Computed values

Crystal & Space group & Case & Theory & Remark & Result & expt. \\
\hline
rocksalt SrTe & - & -1.6% (001) biaxial strain & DFT (r2SCAN) & - & lowest optical phonon frequency at Γ (imaginary shown as negative) 110.6 cm-1 & - \\
BiSeI & Pnma & - & DFT (PBE) & - & cell volume per atom 33.8 Å3/atom & volume = 32.34 Å³/atom (293 K, diffraction) \\
YAuH$_2$O$_4$ & Pm & - & DFT (PBE) & - & cell volume per atom 11.1 Å3/atom & - \\
alpha-quartz SiO$_2$ & - & -0.5% (0001) biaxial strain & Vashishta (force field) & - & cell volume per atom 12.5 Å3/atom & unstrained SiO2 (P3221): volume = 12.54 Å³/atom (diffraction) \\
Rb3NbO8 & I-42m & -0.5% biaxial strain in the (100) plane & DFT (PBE) & doubtful & reciprocal of the direction-averaged inverse hole effective mass 4.572 m_e & - \\
cubic perovskite BaTiO$_3$ & - & - & GW (G0W0 from PBE) & - & calculated band gap 3.00 eV & band gap = 3.41 eV (thermal gap from high-temperature equilibrium conductivity (above 600 C), conductivity minimum vs PO2) \\
SrTiO$_3$ & Imma & using the SrSnO$_3$ cell parameters & DFT (PBEsol) & - & electron band mass 0.61 m_e & SrTiO3 (Pm-3m): electron mass = 1.3 m_e (density-of-states, degenerate n-type, Schottky barrier tunnelling) \\
Pb$_2$MnFeO$_6$ & P4/mmm & - & DFT (PBEsol) & - & N(E) within ~0.2 eV of E$_F$ 0.398 states/eV per atom; DOS spin polarization near E$_F$ 33.23 %; maximum atom-resolved spin moment 2.728 μ_B & - \\
ZnSiO$_3$ & Ibam & - & DFT (r2SCAN) & doubtful: it includes the strain energy of another functional's geometry & heat of formation -2.47 eV atom⁻¹ & ZnSiO3 (phase not stated): formation enthalpy = -1262 kJ/mol \\
CdSnPAs & R3m & - & PET-OMat-S (machine-learned potential) & - & G$_H$ 21.26 GPa; E$_{VRH}$ 55.25 GPa; c$_{11}$ 85.19 GPa; c$_{12}$ 37.75 GPa; c$_{13}$ 22.46 GPa; c$_{33}$ 79.07 GPa & - \\
B$_2$NP & P3m1 & - & rev-vdW-DF2 & - & N(E) within ~0.4 eV of E$_F$ 0.275 states/eV per atom & - \\
Sc$_5$GaN$_6$ & C2/m & - & PET-OMat-S (machine-learned potential) & - & heat of formation -1.63 eV atom⁻¹ & - \\